Formula & Symmetry & Case & Theory & Remark & Highest zone-center phonon [cm⁻¹] & lab value \\
\hline
hexagonal Na3Sb & P63/mmc & - & PBEsol & without LO-TO splitting & 200 & - \\
TaRhCo₂ & P4/mmm, #123 & - & PET-OMAD-S (machine-learned potential) & without LO-TO splitting & 253 & - \\
hexagonal Li3P & P63/mmc & -2% biaxial strain in the (0001) plane & PBEsol & without LO-TO splitting & 517 & - \\
calcite-type ScBO3 & R-3c & - & PBEsol & without LO-TO splitting & 1216 & - \\
layered lithium cobalt dioxide & R3̄m, #166 & -1.5% biaxial strain in the (0001) plane & RPBE & without LO-TO splitting & 573 & unstrained LiCoO2 (rhombohedral layered, R-3m): highest zone-centre phonon = 595 cm⁻¹ (Raman spectroscopy) \\
ScAlAs2 & P3m1 & - & PET-MAD-S 1.6 (machine-learned potential) & without LO-TO splitting & 335 & - \\
TiTaWAl₅ & P4/mmm, #123 & - & PBEsol & without LO-TO splitting & 335 & - \\
HfIr3 & Pm-3m & -1.2% biaxial strain in the (001) plane & PBEsol & without LO-TO splitting & 186 & - \\
NaNbS2 & P63/mmc & - & PBEsol & without LO-TO splitting & 420 & - \\
aluminium nitride & - & at 10 GPa & PET-OMAD-S (machine-learned potential) & without LO-TO splitting & 749 & AlN (F-43m): highest zone-centre phonon = 646 cm⁻¹ (film, infrared spectroscopic ellipsometry) \\
PbGe & F4̄3m, #216 & on the lattice of SnGe & PBEsol & without LO-TO splitting & 206 & - \\
lutecium & P6₃/mmc, #194 & at 1 GPa & PBEsol & without LO-TO splitting & 131 & - \\
rock-salt PbTe & Fm-3m & - & PBE & without LO-TO splitting & 31 & highest zone-centre phonon = 31.69 cm⁻¹ (300 K, zone-centre TO phonon) \\
AlBP₂ & P4̄m2, #115 & at 20 GPa & PBEsol & without LO-TO splitting & 746 & - \\
BPSe₄ & I4̄, #82 & - & MACE-MPA-0 (machine-learned potential) & without LO-TO splitting & 466 & - \\
θ-TaN & P-6m2 & - & PBEsol & without LO-TO splitting & 554 & - \\
CsCl-type YCu & - & - & AM05 & without LO-TO splitting & 163 & - \\
rock-salt NaCl & Fm-3m & +0.75% biaxial strain in the (001) plane & r2SCAN & without LO-TO splitting & 187 & NaCl (Fm-3m): highest zone-centre phonon = 164 cm⁻¹ (film, far-infrared transmission) \\
rock-salt sodium fluoride & Fm3̄m, #225 & - & PBE & without LO-TO splitting & 229 & highest zone-centre phonon = 250.5 cm⁻¹ \\
MgTiSe₃ & R3̄, #148 & - & PBE & without LO-TO splitting & 289 & - \\
RuNi & R-3m & - & r2SCAN & without LO-TO splitting & 237 & - \\
InBN₂ & P4̄m2, #115 & - & PBEsol & without LO-TO splitting & 881 & - \\
matlockite-type BaFBr & - & - & PBEsol & without LO-TO splitting & 262 & - \\
RuNbN₂ & P3̄m1, #164 & - & PET-MAD-S 1.6 (machine-learned potential) & without LO-TO splitting & 640 & - \\